## NbReS2Se2 (#156)
PET-OMat-S (machine-learned potential) results
remark: doubtful: it includes the strain energy of another functional's geometry
energy of formation: -0.54 eV per atom

## WReSe4 (P-6m2)
LDA results
remark: doubtful: it includes the strain energy of another functional's geometry
energy of formation: -0.35 eV per atom

## FeAs (iron arsenide) (#194), started as wurtzite
PBEsol results
remark: not the ground state
energy of formation: 0.22 eV per atom
experiment: FeAs (westerveldite, Pnma): formation enthalpy -43.51 kJ/mol, or -0.2255 eV/atom (298.15 K)

## Hf5TiN6 (#12)
r²SCAN results
energy of formation: -1.98 eV per atom

## CuSb2GaS5 (#156)
r2SCAN+D3(BJ) results
remark: doubtful: it includes the strain energy of another functional's geometry
energy of formation: -0.37 eV per atom

## TaIrO4 (#14)
r²SCAN results
remark: doubtful: it includes the strain energy of another functional's geometry
energy of formation: -1.96 eV per atom

## AlBN2 (P-62m)
PET-MAD-S 1.6 (machine-learned potential) results
remark: doubtful: it includes the strain energy of another functional's geometry
energy of formation: -1.07 eV per atom

## MnCoPtNi (#25)
PET-OMat-S (machine-learned potential) results
energy of formation: -0.07 eV per atom

## Mo3Cr3Ga2 (#155)
r²SCAN results
energy of formation: 0.03 eV per atom

## ordered Ta0.5Nb0.5P (#25)
PBEsol results
energy of formation: -1.06 eV per atom

## In2GaAlO6 (#8)
SevenNet-0 (machine-learned potential) results
energy of formation: -1.92 eV per atom

## Ta4FeTe4Se4 (#216)
PBE results
remark: not the ground state
energy of formation: -0.48 eV per atom

## HfSnGe2O8 (#82)
AM05 results
remark: doubtful: it includes the strain energy of another functional's geometry
energy of formation: -2.06 eV per atom

## InSbSe3 (#160)
r2SCAN+D3(BJ) results
energy of formation: -0.48 eV per atom

## Sn4CGe3 (#38)
MACE-MPA-0 (machine-learned potential) results
energy of formation: 0.29 eV per atom

## K5NaSe3 (#189)
SevenNet-0 (machine-learned potential) results
energy of formation: -0.98 eV per atom

## Ti2NbTa2C5 (Imm2)
PBEsol results
remark: doubtful: it includes the strain energy of another functional's geometry
energy of formation: -0.80 eV per atom

## spinel cadmium thioaluminate
PBE results
remark: doubtful: it includes the strain energy of another functional's geometry
energy of formation: -0.95 eV per atom

## MoP2 (molybdenum diphosphide) (#12)
PBEsol results
energy of formation: -0.62 eV per atom

## wurtzite tin carbide
rev-vdW-DF2 results
energy of formation: 0.75 eV per atom

## Sn4SSeTe2 (#12)
MACE-MPA-0 (machine-learned potential) results
energy of formation: -0.36 eV per atom

## ZrPI (#156)
PET-MAD-S 1.6+D3(BJ) (machine-learned potential) results
energy of formation: -1.11 eV per atom

## SrZnPF (P4/nmm)
SevenNet-0+D3(BJ) (machine-learned potential) results
energy of formation: -1.92 eV per atom

## LaNiGe2O7 (#67)
PBE+U results
energy of formation: -2.27 eV per atom

## TaW2N3 (#190)
PBEsol results
energy of formation: -0.67 eV per atom

## In5GaSbBi5 (#25)
revPBE+D3(BJ) results
remark: doubtful: it includes the strain energy of another functional's geometry
energy of formation: 0.00 eV per atom

## TlS (thallium monosulfide) (#140)
r²SCAN results
energy of formation: -0.15 eV per atom

## CsReS4 (I41/amd)
PBEsol results
energy of formation: -0.52 eV per atom

## CsScCl4 (#137)
PBE results
remark: doubtful: it includes the strain energy of another functional's geometry
energy of formation: -2.08 eV per atom

## ScYO3 (P3m1)
MS2 results
energy of formation: -3.66 eV per atom

## B2NP (#156)
r²SCAN results
energy of formation: -0.32 eV per atom

## WC (Fm-3m)
PET-OMAD-S (machine-learned potential) results
energy of formation: 0.22 eV per atom
experiment: WC (P-6m2): formation enthalpy -40.1 kJ/mol (at 298 K, by combustion calorimetry)